| Formula | Space group | Functional | Result | observed |
|---|---|---|---|---|
| Li2TiO3 | Immm | DFT (r2SCAN) | formation energy per atom -2.9 eV per atom | Li2TiO3 (C2/c): formation enthalpy -1671 kJ/mol (298.15 K, National Bureau of Standards selected value) |
| MoV3SiB4 | Pmmn | DFT (PBE) | volume per atom 10 Å^3/atom | - |